tetragonal Ag$_3$BaLu$_2$ (No. 123); WC; calculated band gap: 0.00 eV
monoclinic GeN$_2$O$_8$Sr (No. 12); r²SCAN+D3(BJ)-ATM (remark: doubtful: it includes the strain energy of another functional's geometry); formation energy: -0.89 eV/atom
tetragonal BiI$_2$LaO$_2$ (No. 99); r2SCAN; formation energy: -2.15 eV/atom
orthorhombic Au$_2$InZr (No. 47); LDA (VWN); density of states within about 0.2 eV of the Fermi level: 0.612 states/eV per atom
hexagonal GeNiTa (No. 187); PBEsol (remark: without LO-TO splitting); highest zone-center phonon frequency: 303 cm-1
triclinic GeIr$_2$Se$_8$Sn (No. 2); r²SCAN+D3(BJ); density of states within about 0.4 eV of the Fermi level: 0.597 states/eV per atom; highest zone-centre vibration of the computed cell: 224.6 cm⁻¹
cubic CoPt$_3$ (No. 221), -1.5% isotropic strain within the (001) plane; PET-OMat-S (machine-learned potential); energy relative to the unstrained cell: 5.572 meV/atom; mean in-plane stress, positive in tension: -4.265 GPa
delafossite AgAlO2 (R-3m), +1.5% shear strain between [0001] and [11-20]; PBEsol+D3; energy relative to the unstrained cell: 0.015 meV/atom; shear stress: 0.053 GPa
cubic lithium zinc nitride (No. 216), +1% axial strain along [111] at fixed cross-section; HSE06@PBE; calculated smallest direct gap: 1.855 eV; vs lab value: unstrained LiZnN (F-43m): band gap = 1.98 eV (photoacoustic spectroscopy)
Cu2B2SSe3 (C2); WC; hole mass (harmonic mean over directions): 0.342 m_e
orthorhombic Al$_3$As$_5$GaIn (No. 44); LAK (remark: doubtful: it includes the strain energy of another functional's geometry); formation energy: -0.52 eV/atom
Ag2GaAlO4 (P-3m1); PET-MAD-S 1.6 (machine-learned potential); elastic constant C44: 15.37 GPa; Poisson's ratio (Hill average): 0.346